Formula  Space group  System  Method  Remark  Result  experimental value
strontium carbide-I  -  La_Sr, 1 out of 8  DFT (r2SCAN)  -  lattice parameter a 4.071 angstrom; c lattice constant 6.758 angstrom; average distance from the dopant site to its 10 nearest neighbors 2.853 angstrom; volume change per atom -2.140 %  -
AgNiAl  I4mm  (110) surface, 10.6 Å film  DFT-PBE  -  vacuum work function 4.64 eV  -
ZrSSe  P-3m1  sheet, 4 layers  PBE+D3(BJ)  -  energy of cleavage 0.42 J m⁻²  -
Al2TeSe  -  Pb substituting for Al (next to 1 Al and 3 Te) in a sheet, 1 in 18  HSEsol  doubtful  ionization energy 4.43 eV  -
CuPt-ordered In2AsSb  R3m  (11-20) surface, 6.6 Å film  DFT (LDA)  -  surface formation energy 0.58 J m⁻²  -
fcc cobalt(111) surface  -  14.2 Å slab  DFT-PBE  -  total magnetic moment per atom 1.65 Bohr magnetons per atom  -
NbHf2VO8  C222  -  DFT-PBEsol  -  ΔEf -3.08 eV/atom  -
TaW₂(001) surface  No. 69  20.2 Å slab  DFT-PBEsol  -  mean nearest-neighbor separation 2.719 angstrom; geometric slab thickness excluding atomic radii 17.93 angstrom; closest atom–atom distance 2.705 angstrom  -
BiInSe₃  No. 11  isolated sheet, thickness of 2 layers  PBE+D3  -  ionization energy 5.69 eV  -
VNbC₂  No. 187  -  DFT-PBEsol  -  C12 180.5 GPa; C13 154.3 GPa; C33 697.3 GPa; C44 56.21 GPa; highest spin magnetic moment among all atomic sites 0.296 μB  -
CoFe  P21/m  (010) surface, 7.9 Å film  MEAM (force field)  -  surface formation energy 2.27 J m⁻²  -
TiNb₂Al₉  No. 12  -  PET-OMat-S (machine-learned potential)  -  VRH shear modulus G 88.21 GPa; Young's modulus E in the Hill approximation 212.3 GPa; Hill-averaged Poisson ratio 0.203; longitudinal wave speed cL in a polycrystal 7.577 km/s; transverse sound velocity vt of the polycrystalline aggregate 4.623 km/s; elastic-constant Debye temperature TD 603.5 K  -
rhombohedral indium oxide  -  -  PBE+D3(BJ)  doubtful: it includes the strain energy of another functional's geometry  ΔEf -1.64 eV/atom  formation enthalpy -925.92 kJ/mol, or -1.9193 eV/atom (α, 298 K)
rutile vanadium dioxide  -  -  WC  -  mean atomic volume 9.6 Å³/atom  volume 9.77 Å³/atom (diffraction)
yttrium orthoaluminate  -  (11-20)-cut slab, with a thickness of about 8 Å, orientation given in the ordered crystal's own axes  HSE06@PBE  -  calculated band gap Eg 5.66 eV  -
MoSeTe  No. 160  -  rVV10  -  calculated minimum direct band gap 1.390 eV  -
BaPtSb(11-20) surface  No. 187  11.3 Å slab  DFT-PBEsol  -  mean nearest-neighbor separation 2.860 angstrom; geometric slab thickness excluding atomic radii 9.551 angstrom; closest atom–atom distance 2.558 angstrom  -
Al₃NP₂  No. 21  neutral Pᵢ, 24-atom host supercell, chemical potentials taken from the elemental phases  PET-OMAD-S (machine-learned potential)  -  formation energy 2.44 eV  -
Co₂NiSi₆(100) surface  No. 71  7.6 Å slab  DFT-PBE  -  vacuum work function 4.99 eV  -
RuRhAl2  P4/mmm  -  DFT-PBEsol  -  DOS within ~0.2 eV of EF 0.409 states/eV per atom; avg. Fermi velocity vF 5.493 10⁵ m/s  -
lead selenide  No. 63  isolated sheet, thickness of 3 layers  PBE0@PBE  -  calculated minimum direct band gap 2.072 eV  bulk PbSe (rocksalt, Fm-3m): smallest direct gap 0.29 eV (300 K, direct)
Ta₄N₅  No. 87  neutral v_N (5-fold site), supercell size: 36 atoms  DFT (r2SCAN)  -  DOS within ~0.4 eV of EF 0.217 states/eV per atom  -
iron diantimonide  No. 140  neutral Fe_Sb, supercell size: 24 atoms, chemical potential limit: Fe-rich  DFT-PBEsol  -  formation energy 0.84 eV  -
Sb₂SeTe₂(010) surface  No. 6  10.5 Å slab  rSCAN  -  E_vac − E_CBM 4.70 eV  -